Computed values

HSEsol gives RbH2PO4 in I-42d a theoretical band-gap energy of 7.33 eV.
r2SCAN0 predicts that FeGe(OH)6 in P1, No. 1 has a theoretical minimum direct band gap of 4.65 eV.
MS2 predicts that Re2Al in I4/mmm has a length of lattice vector a of 2.968 Å and a c of 9.557 Å. Measurements on it find a = 2.98, c = 9.58 Å (powder).
HSE06 gives Ba2YInSe5 in Cmc21, No. 36 (at the r2SCAN+rVV10 geometry) a theoretical band-gap energy of 2.04 eV. In the lab, it shows a band gap of 2.31 eV (powder, diffuse reflectance).
PBE predicts that V2GeC in P63/mmc has a magnetic moment of 0.00 μB per atom.
vdW-DF3-opt2 predicts that CaMgSiO4 olivine has a formation energy of -3.15 eV/atom. Experiment gives it a formation enthalpy of -2263.1 kJ/mol (monticellite, 298 K).
r2SCANh predicts that CsCuS6 in P-1, No. 2 (at the r2SCAN+rVV10 geometry) has a theoretical band-gap energy of 1.68 eV. In the lab, it shows a band gap of 2.2 eV.
PBE0 gives β-Na2S2 in P63/mmc a theoretical minimum direct band gap of 3.08 eV.
BLYP predicts that InCl3 in C2/m (remark: it relaxed far from the starting structure) has a formation energy of -1.12 eV/atom. As measured, InCl3 (C2/m) has a formation enthalpy of -128.5 kcal/mol (298 K).
rev-vdW-DF2 predicts that CdI2-type GeI2 in P-3m1 has a cell volume per atom of 35.7 Å³/atom. When GeI2 (P-6m2) is measured, the volume is 32.94 Å³/atom (diffraction).
optB88-vdW gives RbPSe6 in Pca21 a theoretical band-gap energy of 1.59 eV.
revPBE predicts that PbCuAsS3 in Pmn21, No. 31 has a static dielectric constant ε0 of 18.0. As measured, it has a static permittivity of 40 (seligmannite, 295 K, at 2 GHz).
vdW-DF2 predicts that GdPt2 in Fd-3m, No. 227 has a Gd spin moment of 6.90 Bohr magnetons.
BLYP predicts that aluminate sodalite Ca4Al6WO16 in I-43m, No. 217 has a shear modulus (isotropic average) of 35.7 GPa, an isotropic modulus of elasticity E of 93.2 GPa, an aggregate Poisson's ratio of 0.306, a single-crystal elastic constant C11 of 107 GPa, a single-crystal elastic constant C12 of 66.7 GPa and a single-crystal elastic constant C13 of 66.7 GPa.
r2SCANh predicts that monoclinic WO2 in P21/c, No. 14 has a formation energy of -2.06 eV/atom. Measurements on WO2 (P21/c) find a formation enthalpy of -589.5 kJ/mol, or -2.037 eV/atom (298.15 K).
vdW-DF2 gives Ba2GdInSe5 in Cmc21 a Gd spin moment of 6.88 Bohr magnetons.